formula; symmetry; observed; theory; result
monoclinic Cu4Sr3Si2; C2/m, No. 12; -; r2SCAN; "interband contribution to ε2 at 0.5 eV 56; interband contribution to ε2 at 0.75 eV 29; interband contribution to ε2 at 1 eV 25; interband contribution to ε2 at 1.25 eV 22; interband contribution to ε2 at 1.5 eV 21; interband contribution to ε2 at 2 eV 14"
cubic CaSr4B3N6; Im-3m, No. 229; -; r2SCAN; "single-crystal elastic constant C11 147 GPa; single-crystal elastic constant C12 53.9 GPa; single-crystal elastic constant C44 36.4 GPa"
BaPdAgSb2; I-4m2; -; r2SCAN+rVV10; Fermi-level density of states g(EF) in the presence of SOC 0.28 per eV per atom
orthorhombic CuCoYLa; Amm2, No. 38; -; r2SCAN; "CIELAB lightness 79; CIELAB a* (+ red, − green) 0.00; b* value 5; CIELAB chroma 5"
orthorhombic SnPd2Ba2; Immm, No. 71; -; r2SCAN; average interband ε₂ between 800 and 2500 nm 24
monoclinic palladium antimonide; P2_1/m, No. 11; PdSb (P63/mmc): volume 20.10 Å³/atom (diffraction); r2SCAN; volume per atom 19.9 A^3/atom
tetragonal AuRuSr2N; P4/mmm, No. 123; -; r2SCAN; "⟨q_Bader⟩(Sr) 1.40 e; ⟨q_Bader⟩(Ru) -0.21 e; ⟨q_Bader⟩(Au) -1.16 e; ⟨q_Bader⟩(N) -1.42 e"
Ti3Ir3Ge2Si; P-62m; -; r2SCAN; E_f -0.88 eV atom⁻¹
orthorhombic GaAuY4O; Cmcm, No. 63; -; r2SCAN; "opaque-surface solar absorptance α_sol 47 %; daylight transmission at 10 nm thickness 27 %; width of the hyperbolic region 0.00 eV; average interband ε₂ between 800 and 2500 nm 27"
monoclinic Au4Ba3Sb4; C2/m, No. 12; -; r2SCAN+rVV10; "number of electrons in occupied 5p states per Ba atom 6.0; EF-referenced center of mass of the occupied Ba 5p partial DOS -14.11 eV; number of electrons in occupied 5d states per Au atom 9.7; EF-referenced center of mass of the occupied Au 5d partial DOS -5.02 eV; number of electrons in occupied 5s states per Sb atom 1.8; EF-referenced center of mass of the occupied Sb 5s partial DOS -9.82 eV"
orthorhombic HgAg2SeI2; Cmc2_1, No. 36; -; r2SCAN+rVV10; "magnitude of the I quadrupole coupling constant 104 MHz; highest pure quadrupole resonance frequency of iodine 27.7 MHz"
triclinic C22H24N2O8; P-1, No. 2; -; r2SCAN+rVV10; "band-gap shift per unit pressure -104 meV/GPa; theoretical ∂Eg/∂(ln V) 1.25 eV; theoretical aV (lowest direct gap) 1.26 eV; bulk modulus 12.0 GPa"